Crystal  Space group  experiment  Functional  Volume per atom [A^3/atom]
Cs₂AgAuCl₆  I4/mmm  volume 29.98 Å³/atom (diffraction)  optB86b-vdW  28.9